Computed values

crystal; space group; system; functional; volume [Å³/atom]; experiment
KCoF₃; P4/mmm, tetragonal; at 4.5 GPa; DFT-PBEsol; 12; KCoF3 (Pm-3m) at ambient pressure: volume 13.49 Å³/atom (diffraction)
Y₂ScAlN₄; R3m, rhombohedral; -; DFT-PBEsol; 12; -